Simulation summary

- Cu2MoBr6 in R-3: r²SCAN+rVV10 (remark: doubtful: the run may have ended in a false, metastable or unconverged electronic or spin state) average DOS within approximately ±0.2 eV of the Fermi level 1.128 states/eV per atom, spin polarization near the Fermi level -44.42 %, largest single-site spin moment (m_max) 2.334 μ_B
- YNiP₂ in I4̄m2, no. 119: DFT-r2SCAN average DOS within approximately ±0.2 eV of the Fermi level 0.310 states/eV per atom, mean Fermi speed 6.227 10⁵ m/s, Drude ħω_p (rms average over x, y and z) 4.492 eV, ħω_p,ab 4.435 eV, free-carrier plasma energy in the c direction 4.602 eV, orientationally averaged ρλ figure of merit 15.94 10⁻¹⁶ Ω m²
- CaPdNiP₂ in I4̄m2, no. 119, under uniaxial strain of +3.6% in the [001] direction: DFT-r2SCAN average DOS within approximately ±0.2 eV of the Fermi level 0.469 states/eV per atom, total energy per atom referenced to zero strain 10.27 meV/atom, longitudinal stress in uniaxial tension (+) or compression (−) 5.652 GPa
- SrCaCuGa in Amm2, no. 38: DFT-HSE06 average DOS within approximately ±0.2 eV of the Fermi level 0.631 states/eV per atom, mean Fermi speed 4.965 10⁵ m/s
- BaMg₃La₂ in P4/mmm, no. 123, under uniaxial strain of -1.5% in the [110] direction: r²SCAN+D3(BJ)-ATM+SOC average DOS within approximately ±0.2 eV of the Fermi level 0.890 states/eV per atom, total energy per atom referenced to zero strain 0.959 meV/atom, longitudinal stress in uniaxial tension (+) or compression (−) -0.662 GPa
- LiFe₂SiP in I4mm, no. 107: DFT-r2SCAN average DOS within approximately ±0.2 eV of the Fermi level 0.481 states/eV per atom
- TiIr7 in Fm-3m, -2% biaxial strain in the (001) plane: DFT-PBEsol average DOS within approximately ±0.2 eV of the Fermi level 0.605 states/eV per atom, total energy per atom referenced to zero strain 24.33 meV/atom, average of the two in-plane principal stresses (tension taken as positive) -14.26 GPa
- Hf₂AlN₃ in Immm, no. 71: HISS average DOS within approximately ±0.2 eV of the Fermi level 0.185 states/eV per atom
- CoPd₃ in P4/mmm, no. 123: DFT (LDA) average DOS within approximately ±0.2 eV of the Fermi level 1.065 states/eV per atom, spin polarization near the Fermi level -43.64 %, largest single-site spin moment (m_max) 1.916 μ_B [measured: CoPd3 (alloy, Fm-3m): ordered moment 2 μB (for Co, neutron diffuse scattering)]
- Nb₂Pd in P4/nmm, no. 129, at a pressure of 2 GPa: MS-B86bl average DOS within approximately ±0.2 eV of the Fermi level 0.800 states/eV per atom
- Mg3RhCu2 in P-3m1: DFT (LDA) average DOS within approximately ±0.2 eV of the Fermi level 0.391 states/eV per atom
- PdCuIn2 in Fm-3m: DFT-r2SCAN average DOS within approximately ±0.2 eV of the Fermi level 0.210 states/eV per atom, mean Fermi speed 13.27 10⁵ m/s